Task: estimate the HISS result for PtV2Ge4 (space group #166) (remark: doubtful).
Answer: atomic volume 17.6 Å³ per atom

Q: What does r²SCAN+D3(BJ) give for C2HgN2Se2 (space group P21/c)?
A: The formation energy is 0.35 eV per atom.

Task: estimate the r²SCAN result for Cu3NiSe2S2 (space group #35).
Answer: average DOS within approximately ±0.2 eV of the Fermi level 0.741 states/eV per atom

Task: estimate the r²SCAN+rVV10 result for NbPt2Se4Te2 (space group #8).
Answer: average DOS within approximately ±0.2 eV of the Fermi level 0.463 states/eV per atom

Task: estimate the HSE06 result for CdHgSeTe (space group R3m).
Answer: calculated Eg^dir 0.178 eV

Q: What does GAM give for In2Ge2Te7 (space group Fd-3m)?
A: The average DOS within approximately ±0.4 eV of the Fermi level is 0.840 states/eV per atom.

Task: estimate the r²SCAN result for C3H12AlN (space group R3m) (+3.6% biaxial strain in the (11-20) plane, other dimensions held).
Answer: calculated Eg^dir 5.955 eV

Task: estimate the BLYP result for Ir5Pd (space group #123).
Answer: atomic volume 15.4 Å³ per atom

Task: estimate the PBEsol result for Ta2Sn (space group #139).
Answer: average DOS within approximately ±0.2 eV of the Fermi level 0.450 states/eV per atom, ⟨vF⟩ 5.039 10⁵ m/s, arithmetic mean of the Voigt and Reuss shear moduli 90.74 GPa, VRH-averaged elastic modulus E 232.7 GPa, elastic constant C11 262.4 GPa and elastic constant C12 149.2 GPa

Q: What does WC give for ScPt5As (space group #123)?
A: The average DOS within approximately ±0.2 eV of the Fermi level is 0.243 states/eV per atom.

Q: What does HISS give for NiCo4Ge2 (space group #166) (-1.5% biaxial strain parallel to (0001))?
A: The average DOS within approximately ±0.2 eV of the Fermi level is 0.294 states/eV per atom, the spin polarization near EF is -21.60 % and the largest local magnetic moment (spin contribution) is 1.813 Bohr magnetons.

Q: What does HISS give for ScMn2 (space group #227)?
A: The spin polarization near EF is -45.49 %.

Q: What does MACE-MPA-0 (machine-learned potential) give for VMn2GaO6 (space group R3) (+1.6% biaxial strain in the (0001) plane)?
A: The atomic volume is 11.0 Å³ per atom.

Q: What does LDA give for TaSi2 (tantalum disilicide) (space group #12) (-1% uniaxial strain parallel to [001])?
A: The average DOS within approximately ±0.2 eV of the Fermi level is 0.571 states/eV per atom.

Task: estimate the r²SCAN result for ZrTaGaC (space group #164) (P-3m1 ordering, 17% unlike pairs).
Answer: ρ 9.498 g cm⁻³, average nearest-neighbour interatomic distance 2.381 Å, lattice constant a 3.210 Å and unit-cell parameter c 27.73 Å

Task: estimate the rMS-RPBEl result for Ge5Si4C3 (space group #6).
Answer: average DOS within approximately ±0.4 eV of the Fermi level 0.072 states/eV per atom

Q: What does HSE06+D3 give for SnIBr2 (space group C2/m)?
A: The ρ is 3.569 g cm⁻³, the average nearest-neighbour interatomic distance is 2.518 Å, the lattice constant a is 7.430 Å, the unit cell dimension b is 12.41 Å, the unit-cell parameter c is 8.715 Å and the cell angle beta (conventional cell) is 110.1 degrees.

Q: What does HSE06 give for ordered HgS0.25Se0.75 (space group #25)?
A: The formation energy is -0.29 eV per atom.

Q: What does HSE06 give for BaCuZn2 (space group Cmcm)?
A: The average DOS within approximately ±0.2 eV of the Fermi level is 0.323 states/eV per atom.

Q: What does MACE-MPA-0 (machine-learned potential) give for Hf2CrMn (space group #225) (-2% uniaxial strain parallel to [111])?
A: The strain energy is 2.772 meV atom⁻¹ and the uniaxial stress (tension positive) is -2.767 GPa.

Task: estimate the LDA result for TiRh4In3 (space group #139).
Answer: average DOS within approximately ±0.2 eV of the Fermi level 0.463 states/eV per atom

Q: What does LDA (VWN) give for FeCoSn (space group P63/mmc)?
A: The magnetization M is 1.00 μB/atom.
In the lab, it shows a saturation moment per atom of 0.8567 μB (polycrystal, 5 K, SQUID magnetometry).

Q: What does LDA give for VFeCoGe (space group P4mm)?
A: The formation energy is -0.24 eV per atom.

Q: What does AM05 give for Mn4HgGaC2 (space group #187) (ferromagnetic configuration)?
A: The average DOS within approximately ±0.2 eV of the Fermi level is 0.528 states/eV per atom, the spin polarization near EF is -16.88 % and the largest local magnetic moment (spin contribution) is 2.157 Bohr magnetons.

Q: What does PET-OMAD-S (machine-learned potential) give for Cd3Hg2S3Te2 (space group I-4m2)?
A: The lowest ω_opt(Γ) (< 0 if imaginary) is 14.90 cm^-1.

Q: What does PBEsol give for CaMgCo2Si2 (space group #164)?
A: The average DOS within approximately ±0.2 eV of the Fermi level is 0.631 states/eV per atom, the spin polarization near EF is -10.46 % and the largest local magnetic moment (spin contribution) is 0.246 Bohr magnetons.

Q: What does AM05 give for CuMnO2 (space group #2)?
A: The largest local magnetic moment (spin contribution) is 3.047 Bohr magnetons.
When CuMnO2 (P-1) is measured, the ordered moment is 3.03 μB (triclinic low-temperature crednerite (C-1 setting), for Mn, 4 K, neutron powder diffraction).

Q: What does r²SCAN give for BaLi4Sb2 (space group #166) (under +6.75% shear between [0001] and [11-20])?
A: The strong-absorption onset (α = 10 μm⁻¹) is 1.878 eV, the reflectivity at 589 nm is 36.28 %, the refractive index at 589 nm is 3.727, the imaginary part of the refractive index at 589 nm is 1.026, the refractive index at 193 nm is 0.948 and the imaginary part of the refractive index at 193 nm is 1.889.

Q: What does r²SCAN give for Hf4CN2 (space group #2)?
A: The average DOS within approximately ±0.4 eV of the Fermi level is 0.274 states/eV per atom.

Task: estimate the HSE06 result for Ca2ZnNSb (space group #11) (+0.5% biaxial strain parallel to (100)).
Answer: atomic volume 22.2 Å³ per atom

Task: estimate the PBEsol+DMFT result for ZrCo5NiGe6 (space group Cmm2).
Answer: highest long-lived on-site d-electron moment in the paramagnetic (PM) phase 0.243 Bohr magnetons, maximum equal-time d-shell moment 1.419 Bohr magnetons and quasiparticle mass enhancement 1.370

Task: estimate the r²SCAN result for Zr3PtPdNiSi3 (space group P-62m).
Answer: average DOS within approximately ±0.4 eV of the Fermi level 0.475 states/eV per atom